{"compound": "monoclinic LiBi₂NbO₆", "space_group": "Pm, no. 6", "system": "+3% biaxial strain in the (010) plane, other dimensions held", "method": "PBE", "remark": "doubtful", "electron effective mass m* [m0]": 0.89}
{"compound": "nordenskiöldine (CaB₂SnO₆)", "system": "at 6 GPa", "method": "HSE06@PBE", "computed direct band gap [eV]": 6.482}
{"compound": "rhombohedral KCu₄As₂", "space_group": "R3̄m, no. 166", "method": "PW91", "average volume per atom [Å³/atom]": 18.3}
{"compound": "orthorhombic FePtPdNi", "space_group": "Pmmm, no. 47", "method": "MACE-MPA-0 (machine-learned potential)", "remark": "without LO-TO splitting", "highest Γ-point phonon frequency [1/cm]": 214}
{"compound": "orthorhombic TiNiSi", "system": "+2% biaxial strain in the (001) plane, other dimensions held", "method": "r2SCAN", "average DOS within approximately ±0.4 eV of the Fermi level [states/eV per atom]": 0.502}
{"compound": "Co3O4", "space_group": "Fd-3m", "method": "PBE", "remark": "doubtful", "lowest optical phonon frequency at Γ (imaginary shown as negative) [1/cm]": 150.9}
{"compound": "trigonal PdCo", "space_group": "P3̄m1, no. 164", "method": "PBE", "magnetic moment [μ_B/atom]": 1.06, "observed": "PdCo (alloy, Fm-3m): saturation moment per atom 1.165 μB (magnetic induction)"}
{"compound": "monoclinic RuCo₅O₈", "space_group": "Cm, no. 8", "method": "r2SCAN", "magnetic moment [μ_B/atom]": 0.06}
{"compound": "orthorhombic Nb₂ZrMoO₈", "space_group": "Pmm2, no. 25", "system": "-1.5% uniaxial strain along [010]", "method": "PBEsol", "unit-cell parameter a [Å]": 3.468, "b-axis length [Å]": 3.543, "unit-cell parameter c [Å]": 9.902, "crystallographic density Dx [g/cm³]": 6.838, "nearest-neighbor distance averaged over all atoms [Å]": 2.088, "shortest O–neighbor distance in the first coordination shell [Å]": 2.048}
{"compound": "tetragonal Zn₂SSe", "space_group": "P4̄m2, no. 115", "system": "+1% biaxial strain in the (001) plane", "method": "PBE", "lowest optical phonon frequency at Γ (imaginary shown as negative) [1/cm]": 82.48, "mean clamped-ion dielectric constant": 6.634, "orientationally averaged refractive index in the long-wavelength limit": 2.576}
{"compound": "NbZr4N5", "space_group": "Immm", "method": "PBEsol", "E_f [eV atom⁻¹]": -1.82}
{"compound": "orthorhombic GaAl₂BAs₄", "space_group": "Pmm2, no. 25", "method": "LDA", "average volume per atom [Å³/atom]": 19.9}
{"compound": "cubic Ce₃Sn", "space_group": "Pm3̄m, no. 221", "method": "PBE", "magnetic moment [μ_B/atom]": 0.73}
{"compound": "Cd2Bi2O7", "space_group": "Fd-3m", "method": "PBEsol", "E_f [eV atom⁻¹]": -0.96}
{"compound": "famatinite-type Cu₃AsSe₄", "method": "PBE+D3", "average DOS within approximately ±0.2 eV of the Fermi level [states/eV per atom]": 0.304}
{"compound": "trigonal Al₃P₂As", "space_group": "P3m1, no. 156", "system": "+1.5% uniaxial strain along [0001]", "method": "PBEsol", "computed energy gap [eV]": 1.16}
{"compound": "tetragonal MoNi", "space_group": "P4/mmm, no. 123", "method": "PBEsol", "stiffness matrix element C13 [GPa]": 215.8, "stiffness matrix element C33 [GPa]": 336.4, "stiffness matrix element C44 [GPa]": 157.8, "Voigt-Reuss-Hill Poisson ratio ν_VRH": 0.328, "polycrystalline longitudinal elastic wave velocity vl [km/s]": 6.270, "transverse elastic wave velocity in the polycrystal [km/s]": 3.173}
{"compound": "KBaTiNbO6", "space_group": "F-43m", "method": "mBJ", "remark": "doubtful", "electron effective mass m* [m0]": 0.66}
{"compound": "Ti2SeS", "space_group": "Imm2", "system": "+0.75% biaxial strain in the (100) plane", "method": "LDA", "average volume per atom [Å³/atom]": 15.2}
{"compound": "CoO", "space_group": "Cmc21", "method": "r2SCAN", "magnetic moment [μ_B/atom]": 0.00}
{"compound": "tetragonal ZnSe (zinc selenide)", "space_group": "P4/nmm, no. 129", "system": "-1.5% biaxial strain in the (001) plane", "method": "PBE+D3(BJ)", "lowest optical phonon frequency at Γ (imaginary shown as negative) [1/cm]": 86.08, "mean clamped-ion dielectric constant": 7.568, "observed": "unstrained ZnSe (F-43m): electronic permittivity 5.9"}
{"compound": "NiSi", "space_group": "F-43m", "system": "at 12 GPa", "method": "LDA", "computed energy gap [eV]": 0.00, "observed": "NiSi (Pnma) at ambient pressure: band gap 0 eV (metallic, no gap)"}
{"compound": "rhombohedral InAlO₃", "space_group": "R32, no. 155", "system": "+2.25% uniaxial strain along [1-100]", "method": "LDA", "remark": "doubtful", "mh* (harmonic average over directions) [m0]": 1.579}
{"compound": "Pd3NiSi8", "space_group": "Cmmm", "method": "r2SCAN", "average DOS within approximately ±0.4 eV of the Fermi level [states/eV per atom]": 0.282}
{"compound": "orthorhombic NbPb₂C₂Sn", "space_group": "Imm2, no. 44", "system": "at 3 GPa", "method": "r2SCAN", "unit-cell parameter a [Å]": 3.361, "b-axis length [Å]": 3.377, "unit-cell parameter c [Å]": 20.96, "crystallographic density Dx [g/cm³]": 9.071, "nearest-neighbor distance averaged over all atoms [Å]": 2.309, "average distance from the Pb site to the atoms in its nearest-neighbour shell [Å]": 2.230}
{"compound": "FeCo2Ni", "space_group": "P4mm", "method": "PBE", "c-axis Drude plasma frequency [eV]": 5.567, "product of resistivity and electron mean free path, averaged over directions [10⁻¹⁶ Ω m²]": 7.228, "ρ0λ within the basal plane [10⁻¹⁶ Ω m²]": 6.261, "ρ0λ along c [10⁻¹⁶ Ω m²]": 10.46}
{"compound": "tetragonal Sr₃Ti₂SnO₉", "space_group": "P4/mmm, no. 123", "system": "-1.2% uniaxial strain along [100]", "method": "rigid-ion Morse (force field)", "elastic strain energy [meV/atom]": 1.186, "uniaxial stress (tension positive) [GPa]": -2.555}
{"compound": "hexagonal Na₂Pt", "space_group": "P6₃/mmc, no. 194", "method": "PBE", "remark": "without LO-TO splitting", "highest Γ-point phonon frequency [1/cm]": 218}
{"compound": "MoSeTe", "system": "isolated sheet", "method": "optB88-vdW", "remark": "doubtful: it includes the strain energy of another functional's geometry", "E_f [eV atom⁻¹]": -0.10}
{"compound": "wurtzite indium nitride", "system": "+1.5% uniaxial strain along [1-100]", "method": "PBEsol", "elastic strain energy [meV/atom]": 1.513, "uniaxial stress (tension positive) [GPa]": 2.297}
{"compound": "monoclinic Lu₂CoGe₂", "space_group": "C2/m, no. 12", "method": "PBE", "average volume per atom [Å³/atom]": 18.7}
{"compound": "rhombohedral ZrMoSi₂", "space_group": "R3̄m, no. 166", "method": "PET-MAD-S 1.6 (machine-learned potential)", "VRH shear modulus G [GPa]": 54.27, "Hill Young's modulus EH [GPa]": 143.7, "stiffness matrix element C11 [GPa]": 196.4, "stiffness matrix element C12 [GPa]": 84.99, "stiffness matrix element C13 [GPa]": 117.9, "stiffness matrix element C33 [GPa]": 194.1}